Simulation summary

PBEsol+DMFT predicts that Co2SrGeP (I4mm, no. 107) has a calculated band gap of 0.0 eV. r2SCAN predicts that the (11-20) surface of Ni3C (P6322) (9.0 Å film) has a mean distance to the nearest neighbour of 1.840 Å, a distance between the film's outermost nuclei of 8.065 Å and a shortest distance between two atoms of 1.782 Å. SevenNet-l3i5 (machine-learned potential) predicts that Hf4Lu2C3N3 (P2/m, no. 10) has a bulk modulus of 213 GPa. PBEsol predicts that Al2Pt2MgCa(10-10) (P-3m1, no. 164) (15.2 Å thin film) has a work function of 4.3 eV. MS-PBEl predicts that Ga at the Ge position in Al4Pt3Sr2Ge (P-4m2, no. 115) (1 of 4 replaced) has a density of states within about 0.4 eV of the Fermi level of 0.470 states/eV per atom. r2SCAN gives NbVW2 (F-43m) a lattice constant a of 6.308 Å. PBEsol predicts that Hf3FeRh2 (P4/mmm) has a net moment of 0.1 μB per atom. PBEsol predicts that Cd2Zn3MgS2Se4 (Cm, no. 8) has a hole mass (harmonic mean over directions) of 0.307 m_e and an energy of mixing from MgZn5S2Se4 and MgCd5S2Se4 in the Cm structure of 9.251 meV/atom. r2SCAN gives Mg2SrH6(10-11) (P-31m, no. 162) (10.0 Å thin film) an electron affinity of 2.0 eV. LDA gives Sn2YMg(100) (I4/mmm, no. 139) (6.8 Å thin film) a calculated band gap of 0.0 eV. PET-OMat-S (machine-learned potential) gives InP (P42/mnm, no. 136) a volume of 28 Å³ per atom. As measured, InP (F-43m) has a volume of 25.03 Å³/atom (diffraction). HISS gives WNb4Si3(101) (I4/mcm, no. 140) (11.2 Å thin film) a work function of 4.0 eV. PBEsol predicts that Pd3Co3V4 (Pm, no. 6) has a volume of 12 Å³ per atom. LDA predicts that Ni2Pd5 (I4/mmm, no. 139) has a density of states within about 0.2 eV of the Fermi level of 1.849 states/eV per atom, a spin polarisation near the Fermi level of -35.40 % and a largest spin moment on one atom of 0.759 μB. PBEsol predicts that AlGa4InSb6 (Cm, no. 8) has a transverse speed of sound in a polycrystal of 2.297 km/s and an elastic Debye temperature of 246.1 K. HSE06 gives WYO4(010) (Cmmm, no. 65) (13.8 Å thin film) a density of states within about 0.2 eV of the Fermi level of 0.284 states/eV per atom. PBEsol+DMFT gives Zr2MoB6 (P6/mmm) a largest lasting moment of a d shell in the paramagnet of 0.291 μB, a largest instantaneous moment of a d shell of 1.734 μB and a mass enhancement of the quasiparticles of 1.192. r2SCAN predicts that NiFeCaSi2(100) (I-4m2, no. 119) (11.6 Å thin film) (remark: doubtful) has a work function of 4.0 eV. HLE16 predicts that Zn2MgTe3(110) (C2221, no. 20) (5.9 Å thin film) has an ionization potential of 7.1 eV. HSE06+D3(BJ) gives Ti at the Hf position (site 1 of 2) in TaHf4Se10 (P-1, no. 2) (1 of 8 replaced) a density of states within about 0.4 eV of the Fermi level of 0.244 states/eV per atom. BLYP predicts that Ga3Ru2Mg3 (P-62m, no. 189) has a density of states within about 0.4 eV of the Fermi level of 0.475 states/eV per atom. r2SCAN gives a neutral vacant Al site (site 1 of 4) in Al7As4Sb3 (Imm2, no. 44) (28-atom supercell) a mean outward shift of the defect site's first shell of neighbours of -0.275 Å and a largest shift of a host atom of 0.711 Å. r2SCAN predicts that Cu3Hg4Pt (Pmmm, no. 47) has an energy of formation of 0.1 eV per atom. MACE-MPA-0 (machine-learned potential) gives TiNb3C2P2 (P3m1) a lowest optical phonon at the zone centre (negative if imaginary) of 108.9 cm⁻¹. r2SCAN+rVV10 predicts that Fe2CaSiP (I4mm, no. 107) has a density of states within about 0.4 eV of the Fermi level of 0.716 states/eV per atom. r2SCAN predicts that ZrIr3B4 (P63/m) has a density of states within about 0.4 eV of the Fermi level of 0.255 states/eV per atom. PBEsol predicts that a (110) thin film of Al4Co5Fe (~8 Å thick, outermost Al replaced by Sn) has a net moment of 0.5 μB per atom. HSE06 predicts that ZrF4(001) (P21/c, no. 14) (3.8 Å thin film) has an electron affinity of 4.8 eV. rev-vdW-DF2 predicts that Ni2AlP (P21/c) (remark: doubtful: it includes the strain energy of another functional's geometry) has an energy of formation of -0.6 eV per atom. r2SCAN predicts that V2NbTa3N3 (P1, no. 1) has an energy of formation of -1.0 eV per atom. optB88-vdW predicts that AuIr2Si2(101) (I4/mmm, no. 139) (3.5 Å thin film) (remark: doubtful) has a density of states within about 0.2 eV of the Fermi level of 0.294 states/eV per atom. r2SCAN gives Cu at the Li position (site 2 of 2) in hexagonal LiO (with 25% copper) a net spin moment of the cell of 2 μB and a largest spin moment on one atom of 0.790 μB.